Calculations on In3Ni3Rh3ScY2 [Imm2] ((010) in-plane biaxial strain of +1%) with HSE06 yield an average volume per atom of 17.2 A^3/atom.

With r²SCAN, we obtain for AgLiS [F-43m] (in the LiAgSe lattice) an average nearest-neighbor distance ⟨d_NN⟩ of 2.692 Å and an average nearest-neighbor distance at the 8-coordinate S site of 2.692 Å.

With r²SCAN, we obtain for Ga2NbO8Ta [Cm] a static dielectric constant κ of 14.2.

Calculations on AsPd5Tl [P4/mmm] with GGA-PBEsol (remark: without LO-TO splitting) yield a highest optical phonon frequency at Γ of 239 cm^-1.

Calculations on NbO3Sr [R-3c] with TPSS yield an average volume per atom of 13.3 A^3/atom. In experiments on NbO3Sr (Pnma), the volume is 13.07 Å³/atom (diffraction).

With GGA-PBEsol, we obtain for Ir7Cd [Fm-3m] a bulk elastic modulus of 334 GPa.

With r²SCAN, we obtain for Al3BN2P2 [P-4m2] (remark: without LO-TO splitting) a highest optical phonon frequency at Γ of 730 cm^-1.

With HSE06, we obtain for Ag2As2BaCa [P-3m1] ((11-20) in-plane biaxial strain of +1%) a calculated energy gap of 0.41 eV.

With LDA, we obtain for Co3V2 [I4/mmm] a density of states N(E) averaged over approximately E_F ± 0.2 eV of 1.063 states/eV per atom, a spin polarization near the Fermi level of -18.71 % and a max. atomic spin moment m_s of 0.918 μB.

Calculations on Al2Au2SSe3 [Pm] with PBEsol+D3(BJ) (remark: doubtful: it relaxed to a cell whose proportions differ from the given one's by over 8%) yield a ΔE_f of -0.49 eV/atom.

With HSE06, we obtain for BrCl2HRb4 [P2/m] (+1% axial strain along [100] at fixed cross-section) a calculated energy gap of 4.40 eV.

With rev-vdW-DF2, we obtain for SnTe2 (tin ditelluride) [I4/mmm] a density of states N(E) averaged over approximately E_F ± 0.2 eV of 0.617 states/eV per atom.

With OFR2, we obtain for hexagonal zirconium(II) oxide a density of states N(E) averaged over approximately E_F ± 0.2 eV of 0.037 states/eV per atom.

With optB88-vdW, we obtain for Al3LaPt4 [R-3m] (remark: doubtful: it includes the strain energy of another functional's geometry) a ΔE_f of -1.08 eV/atom.

With r²SCAN, we obtain for AgCdNaS2 [P3m1] (remark: doubtful) a hole effective mass (harmonic mean over directions) of 0.309 m_e.

Calculations on ordered Sc0.5Al0.5N [P-4m2] (under 2 GPa pressure) with GGA-PBEsol yield an average volume per atom of 12.2 A^3/atom.

With GGA-PBEsol, we obtain for BaPo3SSr5Te2 [Cm] a bulk elastic modulus of 35 GPa.

With MS2, we obtain for Ga3Al2BAs6 [P3m1] (-0.8% biaxial strain in the (0001) plane) an average volume per atom of 21.2 A^3/atom.

With HSE12s, we obtain for TaNbVN3 [Cm] a calculated energy gap of 0.00 eV.

Calculations on Al2Ir3Zr2 [R-3m] with r²SCAN yield a volumetric mass density of 11.06 g/cm3, an average nearest-neighbor distance ⟨d_NN⟩ of 2.564 Å, an a of 4.538 Å, a cell length c of 20.54 Å and an average nearest-neighbor distance at the 11-coordinate Al site of 2.888 Å.

With LDA, we obtain for BrGaSe [P2_1/m] a CBM effective mass of 0.32 m_e.

With r2SCAN+SOC, we obtain for Hf2Ta2CN3 [P3m1] a calculated energy gap of 0.00 eV.

Calculations on CaCuGe2Mn [I-4m2] with GGA-PBEsol yield a calculated energy gap of 0.00 eV.

With GGA-PBEsol, we obtain for BaCO3 [C2/m] a ΔE_f of -2.33 eV/atom. When BaCO3 (witherite, Pnma) is measured, the formation enthalpy is -1219 kJ/mol (298 K).

Calculations on half-Heusler HfIrSb with LDA yield a CBM effective mass of 0.22 m_e.

With AM05, we obtain for Mg2V2O7 (magnesium pyrovanadate) [C2/m] (remark: doubtful) a CBM effective mass of 2.21 m_e.

With Stillinger-Weber (force field), we obtain for ordered Cd0.8Hg0.2Se [I-4] an average volume per atom of 27.8 A^3/atom.

Calculations on BaCdMoO6Sr [F-43m] (in the BaSrZnMoO6 lattice) with HSE06 (remark: without LO-TO splitting) yield a highest optical phonon frequency at Γ of 951 cm^-1.

With r²SCAN, we obtain for Ba2O6TaZr [Fm-3m] a bulk elastic modulus of 178 GPa.

Calculations on B4CuNi3Pr2 [C222] with PET-OMat-S (machine-learned potential) yield an isotropic shear modulus μ (Hill approximation) of 59.81 GPa, a Hill Young's modulus E_H of 153.7 GPa, a Poisson's ratio ν_H in the Hill approximation of 0.285, a speed of sound (longitudinal, polycrystalline) of 5.298 km/s, a transverse acoustic velocity v_T in polycrystalline form of 2.907 km/s and a Θ_D (elastic) of 407.8 K.

Calculations on GaTaO4 (gallium orthotantalate) [F-43m] (in the GaVO4 lattice) with AM05 yield a calculated minimum direct band gap of 5.346 eV.

Calculations on Mg3Sc4Ti [P4/mmm] with r2SCAN+rVV10+SOC yield a ΔE_f of -0.01 eV/atom.